Computed values

Cu2In in Amm2 was studied in PBE, where its density equals 8.437 g/cm^3, its ⟨dNN⟩ equals 2.671 angstrom, its cell length a equals 4.248 angstrom, its cell length b equals 3.037 angstrom, its c-axis lattice parameter equals 14.76 angstrom and its mean bond length between the Cu site and its 12 nearest neighbours equals 2.812 angstrom.
ordered Sn0.5Ge0.5S in R-3m, no. 166 was studied in PBEsol, where its density equals 4.982 g/cm^3, its ⟨dNN⟩ equals 2.737 angstrom, its cell length a equals 3.908 angstrom, its c-axis lattice parameter equals 19.31 angstrom and its mean bond length between the S site and its 6 nearest neighbours equals 2.773 angstrom.
ordered Ta0.5Nb0.5P4 in P4/mmm, no. 123 was studied in PBEsol, where its density equals 5.311 g/cm^3, its ⟨dNN⟩ equals 2.294 angstrom, its cell length a equals 5.079 angstrom, its c-axis lattice parameter equals 6.322 angstrom and its mean bond length between the P site and its 5 nearest neighbours equals 2.486 angstrom.
Y3Sc2BN6 in P2/m was studied in r²SCAN, where its density equals 4.927 g/cm^3, its ⟨dNN⟩ equals 2.150 angstrom, its cell length a equals 5.876 angstrom, its cell length b equals 3.178 angstrom, its c-axis lattice parameter equals 8.158 angstrom and its β angle of the conventional unit cell equals 92.74 °.
Within PBEsol, MoNb6N7 in R-3m, no. 166 is found to have a density of 8.569 g/cm^3, a ⟨dNN⟩ of 2.179 angstrom, a cell length a of 3.095 angstrom, a c-axis lattice parameter of 52.66 angstrom and a mean bond length between the Mo site and its 6 nearest neighbours of 2.163 angstrom.
Within PBEsol, PtCu2 in P-3m1, no. 164 is found to have a density of 13.89 g/cm^3, a ⟨dNN⟩ of 2.543 angstrom, a cell length a of 2.660 angstrom, a c-axis lattice parameter of 6.285 angstrom and a mean bond length between the Cu site and its 12 nearest neighbours of 2.615 angstrom.
In4SbBi3 in Pmma (Pmma order with 50% unlike pairs) was studied in PBE, where its density equals 8.085 g/cm^3, its ⟨dNN⟩ equals 3.118 angstrom, its cell length a equals 6.983 angstrom, its cell length b equals 6.983 angstrom and its c-axis lattice parameter equals 10.18 angstrom.
Ge5C in Imm2, no. 44 was studied in PBE, where its density equals 5.332 g/cm^3, its ⟨dNN⟩ equals 2.187 angstrom, its cell length a equals 3.787 angstrom, its cell length b equals 11.41 angstrom, its c-axis lattice parameter equals 5.405 angstrom and its mean bond length between the C site and its 4 nearest neighbours equals 2.098 angstrom.
TaCu in P4/nmm, no. 129 was studied in PBE, where its density equals 13.15 g/cm^3, its ⟨dNN⟩ equals 2.667 angstrom, its cell length a equals 3.268 angstrom, its c-axis lattice parameter equals 5.782 angstrom and its mean bond length between the Ta site and its 14 nearest neighbours equals 2.933 angstrom.
In the lab, Sn (β, I41/amd) shows a density of 7298.4 kg/m³ (288 K). Sn (tin) in P6/mmm, no. 191 was studied in PBEsol, where its density equals 7.324 g/cm^3, its ⟨dNN⟩ equals 3.034 angstrom, its cell length a equals 3.200 angstrom, its c-axis lattice parameter equals 3.034 angstrom and its mean bond length between the Sn site and its 6 nearest neighbours equals 3.145 angstrom.
ordered NbS0.5Se0.5Te in P3m1, no. 156 was studied in rev-vdW-DF2, where its density equals 6.537 g/cm^3, its ⟨dNN⟩ equals 2.668 angstrom, its cell length a equals 3.491 angstrom, its c-axis lattice parameter equals 13.29 angstrom and its mean bond length between the Nb site and its 6 nearest neighbours equals 2.679 angstrom.
Within PBE, NiPd in R-3m, no. 166 is found to have a density of 10.27 g/cm^3, a ⟨dNN⟩ of 2.629 angstrom, a cell length a of 2.698 angstrom, a c-axis lattice parameter of 12.71 angstrom and a mean bond length between the Ni site and its 12 nearest neighbours of 2.664 angstrom.
Within PBE, InAlN2 in P-4m2 is found to have a density of 5.375 g/cm^3, a ⟨dNN⟩ of 1.991 angstrom, a cell length a of 3.321 angstrom, a c-axis lattice parameter of 4.755 angstrom and a closest interatomic contact involving indium of 2.163 angstrom.
AuIn3Sn4 in C2/m, no. 12 was studied in PBE, where its density equals 7.316 g/cm^3, its ⟨dNN⟩ equals 2.941 angstrom, its cell length a equals 14.29 angstrom, its cell length b equals 4.369 angstrom, its c-axis lattice parameter equals 8.545 angstrom and its β angle of the conventional unit cell equals 120.1 °.
VCo6Ge3Si3 in P6mm, no. 183 was studied in PBEsol, where its density equals 7.655 g/cm^3, its ⟨dNN⟩ equals 2.354 angstrom, its cell length a equals 4.859 angstrom, its c-axis lattice parameter equals 7.499 angstrom and its mean bond length between the V site and its 20 nearest neighbours equals 2.950 angstrom.
Experimentally, unstrained TiC (NaCl type, Fm-3m) has a density of 4.938 g/cm³ (X-ray density). Within PBEsol, rock-salt titanium monocarbide (under uniaxial strain of -2% in the [001] direction) is found to have a density of 5.073 g/cm^3, a ⟨dNN⟩ of 2.106 angstrom, a shortest Ti–neighbor distance in the first coordination shell of 2.106 angstrom, a maximum first-shell Ti–neighbour separation r_max of 2.157 angstrom and a mean strain normal to the load axis of 0.378 %.
ordered Hf0.5Zr0.5GeO4 in I-4m2, no. 119 was studied in PBEsol, where its density equals 6.443 g/cm^3, its ⟨dNN⟩ equals 1.812 angstrom, its cell length a equals 6.688 angstrom, its c-axis lattice parameter equals 6.257 angstrom and its mean bond length between the Ge site and its 4 nearest neighbours equals 1.751 angstrom.
In experiments on AuAl (distorted MnP (B31) type, P21/m), the density is 11 g/cm³ (X-ray density, Guinier X-ray diffraction). AuAl in R-3m, no. 166 was studied in r²SCAN, where its density equals 11.07 g/cm^3, its ⟨dNN⟩ equals 2.698 angstrom, its cell length a equals 3.098 angstrom, its c-axis lattice parameter equals 12.12 angstrom and its closest interatomic contact involving gold equals 2.698 angstrom.
As measured, AlP (cubic, F-43m) has a density of 2.4 g/cm³ (300 K). Within PBE, wurtzite aluminium phosphide is found to have a density of 2.307 g/cm^3, a ⟨dNN⟩ of 2.381 angstrom, a cell length a of 3.886 angstrom, a c-axis lattice parameter of 6.380 angstrom and a mean bond length between the P site and its 4 nearest neighbours of 2.384 angstrom.
Ti7C2N5 in C2/m, no. 12 (C2/m ordering, 43% unlike pairs) was studied in PBEsol, where its density equals 5.358 g/cm^3, its ⟨dNN⟩ equals 2.100 angstrom, its cell length a equals 9.482 angstrom, its cell length b equals 4.225 angstrom, its c-axis lattice parameter equals 6.706 angstrom and its β angle of the conventional unit cell equals 98.10 °.
ScBN2 in P-6m2, no. 187 was studied in rev-vdW-DF2, where its density equals 2.450 g/cm^3, its ⟨dNN⟩ equals 1.831 angstrom, its cell length a equals 3.172 angstrom, its c-axis lattice parameter equals 6.516 angstrom and its mean bond length between the Sc site and its 3 nearest neighbours equals 1.831 angstrom.
In the lab, GaAs (zincblende, F-43m) shows a density of 5.316 g/cm³ (300 K). Within PBEsol, NaCl-type gallium(III) arsenide is found to have a density of 6.386 g/cm^3, a ⟨dNN⟩ of 2.659 angstrom, a cell length a of 5.318 angstrom and a mean bond length between the Ga site and its 6 nearest neighbours of 2.659 angstrom.
Within PBEsol, As2S2Te in I4_1md, no. 109 (remark: doubtful) is found to have a density of 4.193 g/cm^3 and a ⟨dNN⟩ of 2.331 angstrom.
As measured, unstrained C (diamond (bort), Fd-3m) has a density of 3.5 g/cm³. C in Fd-3m (+2% biaxial strain in the (110) plane) was studied in PBE, where its density equals 3.377 g/cm^3, its ⟨dNN⟩ equals 1.554 angstrom, its shortest C–neighbor distance in the first coordination shell equals 1.554 angstrom, its maximum first-shell C–neighbour separation r_max equals 1.577 angstrom and its out-of-plane strain normal to (110) equals -0.230 %.
Within PBE, La2ScAlO6 in P4/mmm, no. 123 is found to have a density of 6.003 g/cm^3, a ⟨dNN⟩ of 2.091 angstrom, a cell length a of 3.973 angstrom, a c-axis lattice parameter of 7.812 angstrom and a mean bond length between the Sc site and its 6 nearest neighbours of 2.016 angstrom.
AlNbBi2Cl2 in P2/m, no. 10 was studied in PBE+D3(BJ), where its density equals 6.857 g/cm^3, its ⟨dNN⟩ equals 2.668 angstrom, its cell length a equals 6.588 angstrom, its cell length b equals 3.157 angstrom, its c-axis lattice parameter equals 7.096 angstrom and its β angle of the conventional unit cell equals 92.78 °.
Measurements on unstrained InP (cubic -43m, F-43m) find a density of 4787 kg/m³. Within PBE, zinc-blende InP in F-43m (+2% biaxial strain in the (001) plane) is found to have a density of 4.495 g/cm^3, a ⟨dNN⟩ of 2.597 angstrom, a shortest P–neighbor distance in the first coordination shell of 2.597 angstrom, a maximum first-shell P–neighbour separation r_max of 2.597 angstrom and an out-of-plane strain normal to (001) of -2.139 %.
AuGaSSe in P-6m2, no. 187 was studied in PBE+D3(BJ), where its density equals 6.466 g/cm^3, its ⟨dNN⟩ equals 2.433 angstrom, its cell length a equals 3.875 angstrom, its c-axis lattice parameter equals 14.92 angstrom and its mean bond length between the Au site and its 4 nearest neighbours equals 2.523 angstrom.
Ta2MoCd in Fm-3m, no. 225 was studied in PBEsol, where its density equals 13.66 g/cm^3, its ⟨dNN⟩ equals 2.824 angstrom, its cell length a equals 6.521 angstrom and its mean bond length between the Cd site and its 8 nearest neighbours equals 2.824 angstrom.
In experiments on Cu3TaTe4 (P-43m), a = 5.928 Å (powder, X-ray diffraction). sulvanite-type copper tantalum telluride was studied in PBE, where its density equals 6.739 g/cm^3, its ⟨dNN⟩ equals 2.630 angstrom, its cell length a equals 6.012 angstrom and its mean bond length between the Te site and its 4 nearest neighbours equals 2.636 angstrom.
Within PBE+D3(BJ), MgSnO2 in Pmm2 is found to have a density of 4.475 g/cm^3, a ⟨dNN⟩ of 2.052 angstrom, a cell length a of 5.507 angstrom, a cell length b of 5.512 angstrom, a c-axis lattice parameter of 8.559 angstrom and a mean bond length between the Mg site and its 4 nearest neighbours of 1.999 angstrom.
K2AgBr3 in P-3m1 was studied in PBEsol, where its density equals 3.920 g/cm^3, its ⟨dNN⟩ equals 3.063 angstrom, its cell length a equals 4.399 angstrom, its c-axis lattice parameter equals 10.76 angstrom and its mean bond length between the Br site and its 6 nearest neighbours equals 3.118 angstrom.